DFT results

| Formula | Space group | Method | Formation energy [eV per atom] | observed |
|---|---|---|---|---|
| RbAg$_{2}$SbS$_{4}$ | P3$_{2}$21 | r2SCAN | -0.50 | - |
| L12 ScRh$_{3}$ | - | r2SCAN+rVV10 | -0.64 | formation enthalpy -207 kJ/mol, or -0.536 eV per atom (give or take 0.015, by direct synthesis calorimetry) |